Calculated properties

We ran PET-OMat-S (machine-learned potential) on Pt7 Rh3 (space group #156) and found that its E_form is 0.05 eV/atom.

We ran MACE-MPA-0 (machine-learned potential) on Al1 Ga2 N3 (space group #156) (remark: doubtful: it includes the strain energy of another functional's geometry) and found that its E_form is -0.57 eV/atom.

When Cs1 Li1 Nb2 S6 (space group #155) is calculated with PBEsol, the E_form is -0.92 eV/atom.

When HfZr3Si8 (space group Amm2) is calculated with optB88-vdW, the E_form is -0.57 eV/atom.

We ran r2SCAN on InSn (space group P63/mmc) and found that its E_form is 0.12 eV/atom.

When Mg1 O4 S1 (space group #63) is calculated with SevenNet-0 (machine-learned potential), the E_form is -1.97 eV/atom. When it is measured, the formation enthalpy is -1284.9 kJ/mol (298 K).

When Hf1 O4 V1 (space group #115) is calculated with AM05 (remark: doubtful: it includes the strain energy of another functional's geometry), the E_form is -2.81 eV/atom.

When O6 Pb1 Sc2 Sn1 (space group #146) is calculated with PBE, the E_form is -2.42 eV/atom.

When O4 Sb1 Ta1 (space group #65) is calculated with MACE-MPA-0 (machine-learned potential), the E_form is -2.23 eV/atom.

When Al3 Rh1 Ru2 (space group #47) is calculated with rev-vdW-DF2 (remark: doubtful: it includes the strain energy of another functional's geometry), the E_form is -0.81 eV/atom.

When ordered Hf₀.₅Ti₀.₅O₂ (space group #115) is calculated with AM05 (remark: doubtful: it includes the strain energy of another functional's geometry), the E_form is -3.26 eV/atom. Measurements on HfTiO4 (orthorhombic alpha-PbO2 type, disordered, Pbcn) find a formation enthalpy of -2034 kJ/mol, or -3.513 eV/atom (powder, 298 K, oxide-melt solution calorimetry with tabulated oxide enthalpies).

We ran PET-MAD-S 1.6+D3(BJ) (machine-learned potential) on K5 Na1 Te3 (space group #189) and found that its E_form is -1.08 eV/atom.

When AlB3P4 (space group P-6m2) is calculated with PBE+D3(BJ), the E_form is 0.45 eV/atom.

When S4 Sn1 Tl4 (space group #215) is calculated with LDA, the E_form is -0.41 eV/atom.

When In3GaBi4 (space group P-43m) is calculated with WC, the E_form is 0.06 eV/atom.

When SrZn2N2 (space group P2/m) is calculated with PBEsol, the E_form is -0.13 eV/atom.

When Bi1 Cu1 H4 (space group #166) is calculated with PET-MAD-S 1.6 (machine-learned potential), the E_form is 0.60 eV/atom.

We ran PBEsol on Ca1 O6 Pb1 Ti2 (space group #99) and found that its E_form is -2.82 eV/atom.

We ran r2SCAN on La1 O8 Si2 Ta1 (space group #119) and found that its E_form is -3.08 eV/atom.

When Mn4 Ta1 Ti1 (space group #12) is calculated with PBE, the E_form is -0.24 eV/atom.

When Al1 Cu2 Ga1 O4 (space group #7) is calculated with PBEsol, the E_form is -1.59 eV/atom.

We ran LDA on ordered InSb₀.₇₅P₀.₂₅ (space group #215) and found that its E_form is -0.09 eV/atom.

We ran PBE on Au1 Ga1 Te2 (space group #160) and found that its E_form is -0.19 eV/atom.

When Br1 Cl1 Li6 O2 (space group #123) is calculated with PBE, the E_form is -1.79 eV/atom.

When Nb1 Si6 V1 W1 (space group #3) is calculated with rev-vdW-DF2, the E_form is -0.38 eV/atom.

When N1 Sn2 (space group #141) is calculated with PBE+D3(BJ), the E_form is 0.42 eV/atom.

We ran PBE on a 2D sheet of Ga3 S2 Se4 Tl3 (remark: doubtful: it includes the strain energy of another functional's geometry) and found that its E_form is -0.37 eV/atom.

We ran r2SCAN on Mo1 Se1 Te1 (space group #186) (remark: doubtful: it includes the strain energy of another functional's geometry) and found that its E_form is -0.50 eV/atom.

When ordered RbBr₀.₅I₀.₅ (space group #123) is calculated with PET-OMAD-S (machine-learned potential), the E_form is -1.71 eV/atom.

We ran PBE on Mo4 Ta3 (space group #12) and found that its E_form is -0.17 eV/atom.

When rock-salt TaC (space group #225) is calculated with LDA, the E_form is -0.69 eV/atom. In experiments on TaC (Fm-3m), the formation enthalpy is -35 kcal/mol (298 K).

We ran AM05 on Li1 Pt7 (space group #225) and found that its E_form is -0.24 eV/atom.